DFT results

r2SCAN predicts that the (10-10) surface of Hf2TaC3 (space group P-3m1) (8.3 Å film) has a density of states within about 0.2 eV of the Fermi level of 0.281 states/eV per atom.

PBE gives AuCu3Sn4 (space group P-3m1) a volume of 20 Å³ per atom.

PBE+D3(BJ) predicts that a sheet of SnSSe (space group P21/m) (1 layer) has an ionization energy of 6.1 eV.

Experimentally, SiO2 (P3221) has an optical gap of 8.5 eV (the onset of absorption, not the exciton's peak, at 80 K, by optical absorption, on a single crystal). LDA predicts that alpha-cristobalite SiO2 (space group P43212) has a calculated band gap of 5.2 eV.

PBE predicts that the (0 0 1) surface of CrB-type CaSi (space group Cmcm) (5.8 Å slab) (remark: doubtful: it includes the strain energy of another functional's geometry) has a surface energy of 0.9 J/m².

In the lab, Ag2O (Pn-3m) shows a band gap of 1.35 eV (approximate). HSEsol predicts that cubic Ag2O (space group Pn-3m) has a calculated smallest direct gap of 1.180 eV.

SevenNet-l3i5+D3(BJ) (machine-learned potential) predicts that a substitutional nitrogen impurity at the oxygen site (site 1 of 2) in ScCu3In2O6 (space group C2/m) (1 out of 18) has a substitution energy of 3.6 eV.

PBEsol predicts that the (010) surface of WPtNi (space group Imm2) (9.4 Å film) has a density of states within about 0.2 eV of the Fermi level of 0.934 states/eV per atom.